VMoNi₄ in Pmmm, superlattice period 1 + 1 | optB86b-vdW | formation energy: -0.2 eV/atom
post-perovskite MgGeO3 in Cmcm | r²SCAN | V/N: 9 A^3/atom [expt.: MgGeO3 (C2/c): volume 10.88 Å³/atom (293 K, diffraction)]
yttrium diselenide in Immm | WC (remark: doubtful) | optical reflectance for 589 nm light: 22.43 % | n at 589 nm: 2.669 | imaginary part of the refractive index at 589 nm: 0.549
chalcopyrite CuBS₂ | HSE | V/N: 14 A^3/atom
Zr2SnPt in C2/m, 4 + 4 superlattice | GGA-PBEsol | formation energy: -0.8 eV/atom
LaRuGe in P4/nmm | r²SCAN | elastic stiffness coefficient c33: 81.73 GPa | elastic stiffness coefficient c44: 19.51 GPa | polycrystalline Poisson's ratio ν (Hill average): 0.282 | vL (polycrystal): 3.961 km s⁻¹ | speed of sound (shear waves, polycrystal): 2.182 km s⁻¹ | elastic Debye temperature θD: 257.5 K
HfPb₂ in Cmcm | GGA-PBEsol | DOS within ~0.4 eV of EF: 0.467 states/eV per atom
Sr₂AgHgBi₂ in P3m1, superlattice period 1 + 1 | PET-MAD-S 1.6 (machine-learned potential) | G_Hill: 16.43 GPa | VRH Young's modulus: 42.68 GPa | maximum phonon frequency at Γ (simulation cell): 117.5 cm-1 | polycrystalline Poisson's ratio ν (Hill average): 0.299 | vL (polycrystal): 2.677 km s⁻¹ | speed of sound (shear waves, polycrystal): 1.434 km s⁻¹
LuScSe2 in P-6m2, 2 + 2 superlattice | DFT-LDA | DOS within ~0.4 eV of EF: 0.458 states/eV per atom
LaNiSiN in P4/nmm | HSE | V/N: 15 A^3/atom
TiCu₂Al in P4/mmm | PBEsol+SOC | DOS within ~0.4 eV of EF: 0.634 states/eV per atom | largest local spin magnetic moment μ_spin: 0.477 μ_B | maximum on-site orbital magnetic moment (absolute value): 0.003 μ_B
Ti₄CrWGa₄ in P4/m | GGA-PBEsol | formation energy: -0.3 eV/atom